Calculated properties

[HSE06 hybrid DFT] Cu3Au-type SnPt3, +2% (001) biaxial strain: density of states within about 0.2 eV of the Fermi level = 0.196 states/eV per atom, mean Fermi velocity = 4.372 10⁵ m/s, energy relative to the unstrained cell = 8.947 meV/atom, mean in-plane stress, positive in tension = 4.337 GPa
[r2SCAN+rVV10] NiIr2La2 (Immm), +1.5% (001) biaxial strain: density of states within about 0.2 eV of the Fermi level = 0.458 states/eV per atom, energy relative to the unstrained cell = 6.432 meV/atom, mean in-plane stress, positive in tension = 3.247 GPa
[HSE06 hybrid DFT] Rh3Sc2Ca (P4/mmm): density of states within about 0.2 eV of the Fermi level = 0.288 states/eV per atom, shear modulus (Hill average) = 54.51 GPa, Young's modulus (Hill average) = 140.8 GPa, elastic constant C11 = 215.4 GPa, elastic constant C12 = 72.68 GPa, elastic constant C13 = 61.70 GPa
[WC] CoNi3 (I4/mmm): density of states within about 0.2 eV of the Fermi level = 1.296 states/eV per atom, mean Fermi velocity = 2.557 10⁵ m/s, spin polarisation near the Fermi level = -74.40 %, largest spin moment on one atom = 1.741 μB; vs expt.: CoNi3 (alloy, Fm-3m): ordered moment = 1.9 μB (for Co, neutron diffuse scattering)
[r2SCAN meta-GGA] Sn3IrCa (I4mm): density of states within about 0.2 eV of the Fermi level = 0.360 states/eV per atom, Drude plasma energy (mean over directions) = 3.769 eV, Drude plasma energy (in the basal plane) = 3.335 eV, Drude plasma energy (along c) = 4.515 eV, resistivity times mean free path, ρλ (mean over directions) = 22.88 10⁻¹⁶ Ω m², resistivity times mean free path, ρλ (in the basal plane) = 28.62 10⁻¹⁶ Ω m²
[DFT-LDA] Hf4N3 (I4/mmm), at the lattice parameters of Nb4N3: density of states within about 0.2 eV of the Fermi level = 0.450 states/eV per atom
[DFT (PBEsol)] RuHf4 (I4/m): density of states within about 0.2 eV of the Fermi level = 1.071 states/eV per atom, shear modulus (Hill average) = 60.73 GPa, Young's modulus (Hill average) = 158.1 GPa, elastic constant C11 = 202.4 GPa, elastic constant C12 = 100.7 GPa, elastic constant C13 = 90.07 GPa
[HSE06 hybrid DFT] A15 IrTi3: density of states within about 0.2 eV of the Fermi level = 0.834 states/eV per atom
[rev-vdW-DF2] Zn3Ge (Pm-3m): density of states within about 0.2 eV of the Fermi level = 0.369 states/eV per atom
[HISS] Al2Co2Ge (P-3m1): density of states within about 0.2 eV of the Fermi level = 0.394 states/eV per atom, shear modulus (Hill average) = 109.4 GPa, Young's modulus (Hill average) = 273.6 GPa, elastic constant C11 = 330.2 GPa, elastic constant C12 = 134.8 GPa, elastic constant C13 = 95.20 GPa
[SOGGA] PtCu3Al4 (P4/mmm): density of states within about 0.2 eV of the Fermi level = 0.260 states/eV per atom
[r2SCAN meta-GGA] VBaO2H (P4/mmm): density of states within about 0.2 eV of the Fermi level = 0.336 states/eV per atom, spin polarisation near the Fermi level = 100 %, largest spin moment on one atom = 1.582 μB